Simulation summary

PW91 predicts that cubic CdTe has a computed energy gap of 0.7 eV. As measured, it has a band gap of 1.5 eV (bulk).
PBEsol predicts that monoclinic Cd₃Hg₃S₄Se₂ (space group Cm) has a computed energy gap of 0.0 eV.
HSE06@PBE predicts that cubic Si₃N₄ (space group I-43d) (lattice fixed to that of Ge₃N₄) has a computed energy gap of 4.3 eV. As measured, unstrained Si3N4 (amorphous) has a band gap of 5.0 eV (298 K).
HSE06 gives a sheet of BiSbSe2Te a computed energy gap of 1.3 eV.
HSE06 gives 4H-Si a computed energy gap of 1.3 eV. In the lab, Si (Fd-3m) shows a band gap of 1.17 eV (indirect).
r2SCAN predicts that monoclinic SiGe (space group Cm) (external pressure of 1.5 GPa) has a computed energy gap of 0.7 eV. Experimentally, Si0.5Ge0.5 (alloy, amorphous) has an optical gap of 1.43 eV (film, hydrogenated a-Si,Ge:H, about 50 at.% Ge, magnetron sputtered, Tauc plot).
PBE gives tetragonal lithium silver bromide Li₄AgBr₅ (space group I4/mmm) (external pressure of 2 GPa) a computed energy gap of 1.7 eV.
vdW-DF-cx predicts that monoclinic AgSbCl₄ (space group C2/m) ((100) in-plane biaxial strain of +3%, no out-of-plane cell relaxation) has a computed energy gap of 1.4 eV.
LDA gives orthorhombic Sb₂CoAlO₆ (space group Pmm2) (remark: doubtful: the gap is so narrow that the bands may be crossed or inverted) a computed energy gap of 0.1 eV.
HSE06@PBE gives rhombohedral NaZn₂BO₃F₂ (space group R32) (external pressure of 5 GPa) a computed energy gap of 5.0 eV.
HSE06@PBE predicts that tetragonal hafnium zirconium oxide HfZrO₄ (space group P-4m2) ((001)-plane biaxial strain: +4.5%) has a computed energy gap of 5.4 eV.
PBEsol gives a 2D sheet of molybdenum rhenium selenide MoReSe₄ (+3% in-plane biaxial strain) a computed energy gap of 0.0 eV.
HSE06@PBE gives tetragonal BaPbZrHfO₆ (space group I-4) a computed energy gap of 4.7 eV.
HSE06@PBE gives monoclinic CdSn₂GeO₄ (space group Cm) a computed energy gap of 1.5 eV.
PBE+D3(BJ) predicts that WMoS3Se (space group P3m1) (-1.5% biaxial strain in the (0001) plane) has a computed energy gap of 0.8 eV.
HSE06 predicts that tetragonal lead tin sulfide Pb₄SnS₅ (space group I4/mmm) has a computed energy gap of 0.5 eV. In the lab, Pb0.8Sn0.2S (alloy, Pnma) shows a band gap of 1.22 eV (295 K, diffuse reflectance).